Calculated properties

CdZn3S3Te (space group P3m1, no. 156)
functional: r²SCAN-L
calculated bandgap energy: 0.00 eV

L12 TaRh3, -1.2% strain applied along the [001] axis
functional: hybrid DFT (HSE06)
mean atomic volume: 14.2 Å^3/atom
experiment: unstrained TaRh3 (Pm-3m): volume = 14.38 Å³/atom (diffraction)

TiWN2 (space group Pmm2, no. 25)
functional: hybrid DFT (HSE06)
remark: doubtful: it includes the strain energy of another functional's geometry
formation energy per atom: -1.13 eV atom⁻¹

ZrRuRhGa (space group F-43m, no. 216)
functional: MS0
calculated bandgap energy: 0.00 eV

MgZn3S2Se2 (space group P3m1, no. 156)
functional: DFT (r2SCAN)
lowest zone-center optical phonon frequency (negative if imaginary): 45.23 cm-1
phonon thermal conductivity κph in the plane normal to c at 300 K: 14.53 W/mK

cubic perovskite BaMoO3 (space group Pm-3m, no. 221), under biaxial strain of +2.4% in the (001) plane
functional: DFT (PBEsol)
lowest zone-center optical phonon frequency (negative if imaginary): 126.3 cm-1

MgCd3Hg2Se6 (space group P3m1, no. 156)
functional: hybrid DFT (HSE06)
mean atomic volume: 28.7 Å^3/atom

TiAu4 (space group I4/m, no. 87), +1.5% strain applied along the [100] axis
functional: EAM (force field)
lowest zone-center optical phonon frequency (negative if imaginary): 70.40 cm-1

Ca2Au3Ga (space group Pmm2, no. 25)
functional: DFT (r2SCAN)
mean atomic volume: 22.2 Å^3/atom

ZnGa2GeN4 (space group Pm, no. 6)
functional: optB86b-vdW
mean atomic volume: 11.7 Å^3/atom

Pb6S3Se2Te (space group P3m1)
functional: hybrid DFT (HSE06)
formation energy per atom: -0.43 eV atom⁻¹

wurtzite beryllium monosulfide
functional: rev-vdW-DF2
mean atomic volume: 14.4 Å^3/atom

CaHgF4 (space group P4/mmm)
functional: DFT (PBEsol)
elastic stiffness c33: 160.1 GPa
elastic stiffness c44: 17.60 GPa
median optical excitation energy: 10.36 eV
polycrystalline Poisson's ratio ν (Hill average): 0.368
vL (polycrystal): 4.547 km/s
aggregate shear-wave velocity VS: 2.077 km/s

Ag2WS4 (silver tetrathiotungstate) (space group I-42m, no. 121), +1% strain applied along the [100] axis
functional: rVV10
remark: without LO-TO splitting
highest-frequency Γ mode without LO–TO splitting: 427 cm-1

SrCa3O4 (space group Pm-3m, no. 221)
functional: r²SCAN+D3(BJ)-ATM
remark: without LO-TO splitting
highest-frequency Γ mode without LO–TO splitting: 410 cm-1

K2TeO4 (space group I-42m)
functional: DFT (PBEsol)
me*: 0.83 m_0

Mo8Si3Ge (space group P422)
functional: DFT (PBEsol)
formation energy per atom: -0.27 eV atom⁻¹

NiGa2S4 (space group C2/m), -3% uniaxial strain along [010]
functional: rVV10
highest Γ-point phonon frequency of the simulation cell: 410.6 cm-1
largest local magnetic moment (spin contribution): 1.190 μB
total energy per atom referenced to zero strain: 6.274 meV/atom
applied uniaxial stress (σ > 0 for tension): -3.399 GPa

MoTeS4 (space group P2/m)
functional: r²SCAN+rVV10
unit-cell parameter a: 6.150 Å
lattice constant b: 3.656 Å
c-axis length: 6.420 Å
density: 4.298 g/cm³
nearest-neighbor distance averaged over all atoms: 2.487 Å
β (conventional cell): 109.7 deg

K2NiF4-type Ba2ZrO4, at 3 GPa
functional: DFT (LDA)
calculated bandgap energy: 2.96 eV

SiO2 (silicon(IV) oxide) (space group C2, no. 5), under biaxial strain of -0.8% in the (010) plane
functional: hybrid DFT (HSE06)
lowest zone-center optical phonon frequency (negative if imaginary): 34.85 cm-1

Ga2AlN3 (space group I-4m2), -2.25% biaxial strain in the (110) plane
functional: DFT (LDA)
mean atomic volume: 10.9 Å^3/atom

La3Bi6SbAs2 (space group C2/m, no. 12), under biaxial strain of +0.5% in the (010) plane
functional: optB88-vdW
density of states within about 0.4 eV of the Fermi energy: 0.595 states/eV per atom

RbZn2BO3Cl2 (space group R32, no. 155), at 3 GPa
functional: DFT (PBEsol)
mean atomic volume: 19.2 Å^3/atom